DFT results

tetragonal Nd₄SbTe₃ (I4/mmm, No. 139) was studied in DFT-r2SCAN, where its plasma energy in r2SCAN equals 4.42 eV, its resistivity at 300 K of a square wire 8 nm wide in r2SCAN equals 40.5 μΩ cm, its phonon-limited resistivity at 77 K by Ziman's formula in r2SCAN equals 7.31 μΩ cm, its Drude lifetime of the electrons at 300 K in r2SCAN equals 7.4 fs, its rise of the phonon-limited resistivity with temperature at 300 K in r2SCAN equals 0.342 % per K and its ratio of the highest to the lowest resistivity by direction in r2SCAN equals 2.01.

Within DFT-r2SCAN, La3Pt4 (R-3) is found to have a plasma energy in r2SCAN of 2.50 eV, a resistivity at 300 K of a square wire 8 nm wide in r2SCAN of 72.6 μΩ cm, a phonon-limited resistivity at 77 K by Ziman's formula in r2SCAN of 18.02 μΩ cm, a Drude lifetime of the electrons at 300 K in r2SCAN of 9.7 fs, a rise of the phonon-limited resistivity with temperature at 300 K in r2SCAN of 0.341 % per K and a ratio of the highest to the lowest resistivity by direction of 2.24.

Within DFT-r2SCAN, hexagonal TmCd₂ (P6/mmm, No. 191) is found to have a plasma energy in r2SCAN of 5.81 eV, a resistivity at 300 K of a square wire 8 nm wide in r2SCAN of 28.2 μΩ cm, a phonon-limited resistivity at 77 K by Ziman's formula in r2SCAN of 5.35 μΩ cm, a Drude lifetime of the electrons at 300 K of 6.22 fs, a rise of the phonon-limited resistivity with temperature at 300 K in r2SCAN of 0.339 % per K and a ratio of the highest to the lowest resistivity by direction in r2SCAN of 1.11.

HfSb (P213) was studied in the bands' velocities (r²SCAN, with PBEsol's spin-orbit correction), where its plasma energy in r2SCAN equals 3.92 eV.

Within the bands' velocities (r²SCAN, with PBEsol's spin-orbit correction), orthorhombic TaAl₂ (Pnma, No. 62) is found to have a plasma energy in r2SCAN of 3.79 eV.

Within DFT-r2SCAN, hexagonal Ti₂HgN (P6₃/mmc, No. 194) is found to have a plasma energy in r2SCAN of 4.12 eV, a resistivity at 300 K of a square wire 8 nm wide in r2SCAN of 29.5 μΩ cm, a phonon-limited resistivity at 77 K by Ziman's formula in r2SCAN of 2.00 μΩ cm, a Drude lifetime of the electrons at 300 K in r2SCAN of 15.3 fs, a rise of the phonon-limited resistivity with temperature at 300 K in r2SCAN of 0.414 % per K and a ratio of the highest to the lowest resistivity by direction in r2SCAN of 1.59.

Within DFT-r2SCAN, orthorhombic Ti₃GaN (Cmcm, No. 63) is found to have a plasma energy in r2SCAN of 3.73 eV, a resistivity at 300 K of a square wire 8 nm wide in r2SCAN of 20.6 μΩ cm, a phonon-limited resistivity at 77 K by Ziman's formula in r2SCAN of 2.73 μΩ cm, a Drude lifetime of the electrons at 300 K in r2SCAN of 11.7 fs, a rise of the phonon-limited resistivity with temperature at 300 K of 0.410 % per K and a ratio of the highest to the lowest resistivity by direction in r2SCAN of 6.72.

orthorhombic La₂CuGa (Pmmn, No. 59) was studied in DFT-r2SCAN, where its plasma energy in r2SCAN equals 2.27 eV, its resistivity at 300 K of a square wire 8 nm wide in r2SCAN equals 142.7 μΩ cm, its phonon-limited resistivity at 77 K by Ziman's formula in r2SCAN equals 27.93 μΩ cm, its Drude lifetime of the electrons at 300 K in r2SCAN equals 7.3 fs, its rise of the phonon-limited resistivity with temperature at 300 K in r2SCAN equals 0.343 % per K and its ratio of the highest to the lowest resistivity by direction in r2SCAN equals 1.31.

A15 Zr₃Au (Pm3̄n, No. 223) was studied in the bands' velocities (r²SCAN, with PBEsol's spin-orbit correction), where its plasma energy in r2SCAN equals 3.55 eV.

orthorhombic Sm₂Pd₄Ga₃ (Cmce, No. 64) was studied in DFT-r2SCAN, where its plasma energy in r2SCAN equals 3.09 eV, its resistivity at 300 K of a square wire 8 nm wide in r2SCAN equals 109.6 μΩ cm, its phonon-limited resistivity at 77 K by Ziman's formula in r2SCAN equals 19.29 μΩ cm, its Drude lifetime of the electrons at 300 K in r2SCAN equals 5.5 fs, its rise of the phonon-limited resistivity with temperature at 300 K in r2SCAN equals 0.345 % per K and its ratio of the highest to the lowest resistivity by direction in r2SCAN equals 1.13.

Within DFT-r2SCAN, Zr5O2 (C2/c) is found to have a plasma energy in r2SCAN of 1.99 eV, a resistivity at 300 K of a square wire 8 nm wide in r2SCAN of 113.8 μΩ cm, a phonon-limited resistivity at 77 K by Ziman's formula in r2SCAN of 10.76 μΩ cm, a Drude lifetime of the electrons at 300 K in r2SCAN of 15.5 fs, a rise of the phonon-limited resistivity with temperature at 300 K in r2SCAN of 0.378 % per K and a ratio of the highest to the lowest resistivity by direction in r2SCAN of 1.77.

Within DFT-r2SCAN, monoclinic Cu₄AuAl (C2/m, No. 12) is found to have a plasma energy in r2SCAN of 8.17 eV, a resistivity at 300 K of a square wire 8 nm wide in r2SCAN of 13.6 μΩ cm, a phonon-limited resistivity at 77 K by Ziman's formula in r2SCAN of 0.85 μΩ cm, a Drude lifetime of the electrons at 300 K in r2SCAN of 15.3 fs, a rise of the phonon-limited resistivity with temperature at 300 K in r2SCAN of 0.357 % per K and a ratio of the highest to the lowest resistivity by direction in r2SCAN of 1.08.

Within the bands' velocities (r²SCAN, with PBEsol's spin-orbit correction), Mg5Tl3 (Cmmm) is found to have a plasma energy in r2SCAN of 6.07 eV.

Within DFT-r2SCAN, triclinic Cu₂Te₂Se (P1̄, No. 2) is found to have a plasma energy in r2SCAN of 2.01 eV, a resistivity at 300 K of a square wire 8 nm wide in r2SCAN of 148.5 μΩ cm, a phonon-limited resistivity at 77 K by Ziman's formula in r2SCAN of 30.30 μΩ cm, a Drude lifetime of the electrons at 300 K of 8.8 fs, a rise of the phonon-limited resistivity with temperature at 300 K in r2SCAN of 0.341 % per K and a ratio of the highest to the lowest resistivity by direction in r2SCAN of 5.74.

orthorhombic Rh₃Te₂ (Cmcm, No. 63) was studied in the bands' velocities (r²SCAN, with PBEsol's spin-orbit correction), where its plasma energy in r2SCAN equals 3.54 eV.

Within DFT-r2SCAN, AuCu3-type YPd₃ is found to have a plasma energy in r2SCAN of 4.73 eV, a resistivity at 300 K of a square wire 8 nm wide in r2SCAN of 18.7 μΩ cm, a phonon-limited resistivity at 77 K by Ziman's formula in r2SCAN of 1.19 μΩ cm, a Drude lifetime of the electrons at 300 K in r2SCAN of 32.2 fs, a rise of the phonon-limited resistivity with temperature at 300 K in r2SCAN of 0.353 % per K and a ratio of the highest to the lowest resistivity by direction in r2SCAN of 1.00.

orthorhombic Y₅Ni₂Al₃ (Cmcm, No. 63) was studied in DFT-r2SCAN, where its plasma energy in r2SCAN equals 1.99 eV, its resistivity at 300 K of a square wire 8 nm wide in r2SCAN equals 138.9 μΩ cm, its phonon-limited resistivity at 77 K by Ziman's formula in r2SCAN equals 22.44 μΩ cm, its Drude lifetime of the electrons at 300 K equals 9.55 fs, its rise of the phonon-limited resistivity with temperature at 300 K in r2SCAN equals 0.358 % per K and its ratio of the highest to the lowest resistivity by direction in r2SCAN equals 1.65.

Within DFT-r2SCAN, orthorhombic Ti₂CuSi₄ (Cmcm, No. 63) is found to have a plasma energy in r2SCAN of 2.89 eV, a resistivity at 300 K of a square wire 8 nm wide in r2SCAN of 42.6 μΩ cm, a phonon-limited resistivity at 77 K by Ziman's formula in r2SCAN of 1.98 μΩ cm, a Drude lifetime of the electrons at 300 K in r2SCAN of 19.3 fs, a rise of the phonon-limited resistivity with temperature at 300 K in r2SCAN of 0.429 % per K and a ratio of the highest to the lowest resistivity by direction in r2SCAN of 4.00.

hexagonal Sc₂SbTe (P6₃/mmc, No. 194) was studied in the bands' velocities (r²SCAN, with PBEsol's spin-orbit correction), where its plasma energy in r2SCAN equals 3.18 eV.

Within DFT-r2SCAN, rock-salt HfN (Fm-3m) is found to have a plasma energy in r2SCAN of 9.32 eV, a resistivity at 300 K of a square wire 8 nm wide in r2SCAN of 21.9 μΩ cm, a phonon-limited resistivity at 77 K by Ziman's formula in r2SCAN of 2.25 μΩ cm, a Drude lifetime of the electrons at 300 K in r2SCAN of 3.6 fs, a rise of the phonon-limited resistivity with temperature at 300 K in r2SCAN of 0.399 % per K and a ratio of the highest to the lowest resistivity by direction of 1.00. Experimentally, HfN (Fm-3m) has a plasma energy of 8.01 eV (film, 295 K, Drude-Lorentz fit to published optical spectra).

Within DFT-r2SCAN, orthorhombic Ti₄BeN₂ (Cmcm, No. 63) is found to have a plasma energy in r2SCAN of 3.12 eV, a resistivity at 300 K of a square wire 8 nm wide in r2SCAN of 29.7 μΩ cm, a phonon-limited resistivity at 77 K by Ziman's formula in r2SCAN of 2.17 μΩ cm, a Drude lifetime of the electrons at 300 K in r2SCAN of 15.5 fs, a rise of the phonon-limited resistivity with temperature at 300 K in r2SCAN of 0.447 % per K and a ratio of the highest to the lowest resistivity by direction in r2SCAN of 2.55.

monoclinic Li₆In₃Sn (P2₁/m, No. 11) was studied in DFT-r2SCAN, where its plasma energy in r2SCAN equals 4.04 eV, its resistivity at 300 K of a square wire 8 nm wide in r2SCAN equals 42.4 μΩ cm, its phonon-limited resistivity at 77 K by Ziman's formula equals 5.89 μΩ cm, its Drude lifetime of the electrons at 300 K in r2SCAN equals 8.9 fs, its rise of the phonon-limited resistivity with temperature at 300 K in r2SCAN equals 0.364 % per K and its ratio of the highest to the lowest resistivity by direction in r2SCAN equals 1.93.

monoclinic Sc₅As₂Se₄ (C2/m, No. 12) was studied in DFT-r2SCAN, where its plasma energy in r2SCAN equals 2.87 eV, its resistivity at 300 K of a square wire 8 nm wide in r2SCAN equals 70.1 μΩ cm, its phonon-limited resistivity at 77 K by Ziman's formula in r2SCAN equals 3.40 μΩ cm, its Drude lifetime of the electrons at 300 K in r2SCAN equals 20.8 fs, its rise of the phonon-limited resistivity with temperature at 300 K in r2SCAN equals 0.379 % per K and its ratio of the highest to the lowest resistivity by direction in r2SCAN equals 1.42.

Within DFT-r2SCAN, TbCoSi3 (I4mm) is found to have a plasma energy in r2SCAN of 4.08 eV, a resistivity at 300 K of a square wire 8 nm wide in r2SCAN of 37.1 μΩ cm, a phonon-limited resistivity at 77 K by Ziman's formula of 2.35 μΩ cm, a Drude lifetime of the electrons at 300 K in r2SCAN of 13.3 fs, a rise of the phonon-limited resistivity with temperature at 300 K in r2SCAN of 0.400 % per K and a ratio of the highest to the lowest resistivity by direction in r2SCAN of 1.36.